First-principles data

1. tetragonal perovskite SRO in I4/mcm, under 4.5 GPa: LDA magnetic moment 0.24 μB per atom; vs measured: SrRuO3 (orthorhombic perovskite, Pnma) at ambient pressure: saturation moment per atom 0.28 μB
2. Sr2NiSeO6 in I4/m, constrained to the Sr2NiTeO6 lattice: HSE06 magnetic moment 0.20 μB per atom
3. Fe3CoNi2 in C2/m, constrained to the Fe3CoPd2 lattice: PBEsol magnetic moment 1.83 μB per atom
4. La3Mn2N3P2 in I4/mmm: vdW-DF2 magnetic moment 0.34 μB per atom
5. Ba2MnSeO6 in P4/mmm: r2SCAN+rVV10 (remark: not the ground state) magnetic moment 0.33 μB per atom
6. LaMn2SiGeC in P4mm: PBEsol magnetic moment 0.15 μB per atom
7. VHfS4 in I-4, antiferromagnetic order between adjacent (001) planes: r²SCAN magnetic moment 0.00 μB per atom
8. Pd3Co in P63/mmc: rMS-RPBEl magnetic moment 0.80 μB per atom; vs measured: Pd3Co (phase not stated): saturation moment per atom 0.85 μB (extrapolated to 0 K and infinite field, magnetic induction)
9. Li3UO4 in I4/mmm: PBEsol0 magnetic moment 0.12 μB per atom
10. Fe in Fm-3m, +1.2% shear strain between [001] and [110]: PBEsol magnetic moment 0.48 μB per atom; vs measured: unstrained Fe (Im-3m): saturation moment per atom 2.22 μB (magnetization)
11. VPbO2 in R-3m: r2SCAN+SOC magnetic moment 0.45 μB per atom
12. ScMoFe in Imma: r²SCAN magnetic moment 0.34 μB per atom
13. LaNi2S4 in I41/a, antiferromagnetic order between adjacent (110) planes: HSE06 magnetic moment 0.00 μB per atom
14. W2VSe4Te2 in P3m1, (0001) biaxial strain, ε = -3%: vdW-DF-cx magnetic moment 0.10 μB per atom
15. MgFeRh4Al2 in P4/mmm: r2SCAN+rVV10 magnetic moment 0.56 μB per atom
16. MnAuNiAl in Pmmm: PBEsol (remark: not the ground state) magnetic moment 0.84 μB per atom
17. USn in Pm-3m: HSE06 magnetic moment 1.75 μB per atom
18. Cd4MnSe4Te in I-4: r²SCAN magnetic moment 0.50 μB per atom
19. TiReS4 in P-3m1: rev-vdW-DF2 magnetic moment 0.00 μB per atom
20. AgNi2IO6 in R3, (0001) biaxial strain, ε = +2%: PBEsol (remark: not the ground state) magnetic moment 0.40 μB per atom
21. MnIrO4 in P2/m, (100) biaxial strain, ε = -1%: LDA magnetic moment 0.39 μB per atom
22. RbPrSe2 in R-3m, under biaxial strain of +2.4% in the (10-10) plane, other dimensions fixed: PBEsol magnetic moment 0.50 μB per atom
23. MnFe2Ni in P4/mmm: OFR2 (remark: doubtful) magnetic moment 0.75 μB per atom
24. Co2NiGa in P4/mmm, all spins aligned parallel: r²SCAN magnetic moment 0.81 μB per atom
25. MnSnSe4 in P2/m, spins parallel: HISS magnetic moment 0.48 μB per atom
26. PtCo3Ga4 in R3, ferromagnetically ordered: r²SCAN magnetic moment 0.37 μB per atom
27. Co2Pt2PdNi in P4mm: r²SCAN magnetic moment 1.00 μB per atom
28. Fe7Pt in Cmmm, under biaxial strain of +2% in the (010) plane, other dimensions fixed: PBEsol magnetic moment 2.15 μB per atom
29. Ca6Fe2O in Fm-3m: HSE06 magnetic moment 0.56 μB per atom
30. NpH2 in Fm-3m, +2.4% biaxial strain in the (001) plane: PBEsol (remark: not the ground state) magnetic moment 1.29 μB per atom
31. Sc3MoCo4 in P4/mmm: BEEF-vdW magnetic moment 0.42 μB per atom
32. Ni5Si in C2/m, constrained to the Cu5Si lattice: PBEsol magnetic moment 0.12 μB per atom